With PET-OMAD-S (machine-learned potential), we obtain for cobalt mononitride in F-43m, no. 216 (-3.6% uniaxial deformation along [111], cell otherwise fixed) (remark: without LO-TO splitting) a highest phonon wavenumber at q = 0 (without LO–TO splitting) of 676 cm^-1.

With PBE+D3(BJ), we obtain for lithium hydroxide in P4/nmm, no. 129 (ε_[110] = -2.4%, uniaxial) (remark: without LO-TO splitting) a highest phonon wavenumber at q = 0 (without LO–TO splitting) of 3786 cm^-1. As measured, unstrained LiOH (P4/nmm) has a highest zone-centre phonon of 3678 cm⁻¹ (powder, infrared absorption).

With vdW-DF2, we obtain for silicon carbide in P6₃/mmc, no. 194 (under 4 GPa) (remark: without LO-TO splitting) a highest phonon wavenumber at q = 0 (without LO–TO splitting) of 987 cm^-1. Measurements on SiC (3C (zinc blende), F-43m) at ambient pressure find a highest zone-centre phonon of 797.5 cm⁻¹ (292 K, FTIR reflectance).

Calculations on Th₂Zn in I4/mcm, no. 140 with PET-OMat-S (machine-learned potential) (remark: without LO-TO splitting) yield a highest phonon wavenumber at q = 0 (without LO–TO splitting) of 149 cm^-1.

With LDA, we obtain for Mg2CdHg2Se5 in I-4m2 (remark: without LO-TO splitting) a highest phonon wavenumber at q = 0 (without LO–TO splitting) of 306 cm^-1.

With MACE-MPA-0 (machine-learned potential), we obtain for CaHfAg7Hg3 in Pm (remark: without LO-TO splitting) a highest phonon wavenumber at q = 0 (without LO–TO splitting) of 172 cm^-1.

Calculations on AlBN2 in R3m (+2% biaxial strain in the (0001) plane, other dimensions held) with PBEsol (remark: without LO-TO splitting) yield a highest phonon wavenumber at q = 0 (without LO–TO splitting) of 1007 cm^-1.

Calculations on CuAu-ordered Ga₂AsSb with RPBE+D3 (remark: without LO-TO splitting) yield a highest phonon wavenumber at q = 0 (without LO–TO splitting) of 228 cm^-1.

With MACE-MPA-0 (machine-learned potential), we obtain for Ca₂BiNbO₆ in P4/mmm, no. 123 (remark: without LO-TO splitting) a highest phonon wavenumber at q = 0 (without LO–TO splitting) of 687 cm^-1.

Calculations on B₂Al₂P₃As in Amm2, no. 38 with PBEsol (remark: without LO-TO splitting) yield a highest phonon wavenumber at q = 0 (without LO–TO splitting) of 651 cm^-1.

Calculations on GeSi₅ in P3m1, no. 156 (under 1 GPa) with PBEsol (remark: without LO-TO splitting) yield a highest phonon wavenumber at q = 0 (without LO–TO splitting) of 504 cm^-1.

With PBEsol, we obtain for In₄P₂AsSb in R3m, no. 160 (remark: without LO-TO splitting) a highest phonon wavenumber at q = 0 (without LO–TO splitting) of 309 cm^-1.